BaBe(BF4)F3 in P21 by PBE -> E_form -3.33 eV per atom
Ca2TaMoO6 in P2_1/c, #14 by r2SCAN -> volume per atom 12.2 A^3/atom
VMoP2 in Imm2, #44 by r2SCAN -> total magnetic moment per atom 0.00 μB per atom
LiMn6Ge4Si2 in P6/mmm, #191 by r2SCAN -> highest magnetic moment on any atom 2.46 Bohr magnetons, magnetisation μ_0M 0.91 T, absolute value of the spin polarization at E_F 22 %, FM stabilisation energy against the most favourable competing order 16 meV per magnetic atom
Mn6FeOsIr2 in I41md by r2SCAN -> calculated electronic band gap 0.00 eV
KMgAlWO6 in P312, #149 by r2SCAN+rVV10 -> elastic shear modulus 34.2 GPa, modulus of elasticity 87.8 GPa
Ca2Ni3Os3B4 in Imm2, #44 by PBE -> density 9.63 g/cm³, energy relative to competing phases 92 meV/atom, atomization energy per atom 5.92 eV per atom, DOS at the Fermi level 0.26 per eV per atom
Sc2SbAsO6 in R3, #146 by rev-vdW-DF2 -> E_form -2.50 eV per atom
LiGaGe-type LiZnSb by r2SCANh -> volume per atom 20.2 A^3/atom
LiBaPb2MgF9 in Cm, #8 by an optimally tuned hybrid (PBE-based) -> tuned percentage of short-range HF exchange 41.8 %, quadratic spread of the Wannier function used to tune the functional 0.91 Å²
Li2EuIn2Ge2 in R-3m, #166 by r2SCAN+rVV10 -> calculated electronic band gap 0.00 eV
NbNiPt in Ama2, #40, no spin by r2SCAN -> bulk modulus B 232 GPa
Ce2Ir5B2 in R-3m, #166 by r2SCAN -> calculated electronic band gap 0.00 eV
V6O7 in Fm-3m by r2SCAN -> highest magnetic moment on any atom 0.85 Bohr magnetons, magnetisation μ_0M 0.02 T, absolute value of the spin polarization at E_F 20 %, FM stabilisation energy against the most favourable competing order -16.4 meV per magnetic atom
(N2H4)(Se2Br2)2 in P-1 by r2SCAN+D4 -> volume per atom 21.9 A^3/atom
PrMo2Si2C in P4/mmm, #123 by r2SCAN -> density 6.86 g/cm³, DOS at the Fermi level 0.461 per eV per atom
Ca2P2S6 in P2_1/c, #14 by r2SCAN -> E_form -1.25 eV per atom
LaTaOs4Ge3 in I4mm by r2SCAN -> elastic shear modulus 87.7 GPa, modulus of elasticity 227 GPa
Rb2Sr2Ir2O9 in P3, #143 by r2SCAN -> E_form -1.66 eV per atom
Gd3Pt5Se in I4/mmm, #139 by r2SCAN -> total magnetic moment per atom 2.37 μB per atom
Fe7ZnC in I-4m2, #119 by PBE -> total magnetic moment per atom 1.70 μB per atom
Ni2SiO4 spinel by r2SCAN -> volume per atom 9.3 A^3/atom [measured: volume = 9.30 Å³/atom (293 K, diffraction)]
Y2Co2H7 in C2/m by r2SCAN -> highest magnetic moment on any atom 1.14 Bohr magnetons, magnetisation μ_0M 0.00 T, absolute value of the spin polarization at E_F 0.0 %, FM stabilisation energy against the most favourable competing order -23.9 meV per magnetic atom
Eu2Nb5O9 in P4/mmm, #123 by PBE -> density 7.22 g/cm³, energy relative to competing phases 37 meV/atom, atomization energy per atom 6.69 eV per atom, DOS at the Fermi level 0.20 per eV per atom